{"compound": "WMoSe4", "space_group": "C2/m", "method": "HSE06@PBE", "calculated VBM–CBM gap [eV]": 1.23, "experiment": "Mo0.5W0.5Se2 (monolayer, P63/mmc): optical gap 1.63 eV (monolayer, 12 K, photoluminescence)"}
{"compound": "Bi₂OS₂", "space_group": "No. 129", "method": "HSEsol", "calculated VBM–CBM gap [eV]": 1.17, "experiment": "optical gap 0.99 eV (from a Tauc plot that assumes a direct transition, at an unstated temperature, by diffuse reflectance, on a powder)"}
{"compound": "HfSnS₂Se₂", "system": "ultrathin sheet", "method": "HSEsol", "remark": "doubtful: the step to a band edge, which was taken from another method's bands, may not hold here", "calculated VBM–CBM gap [eV]": 0.00}
{"compound": "Co₃B(001) surface", "space_group": "No. 62", "system": "6.5 Å film", "method": "DFT (PBEsol)", "calculated VBM–CBM gap [eV]": 0.00, "experiment": "bulk Co3B (Pnma): band gap 0 eV (a metal, no gap)"}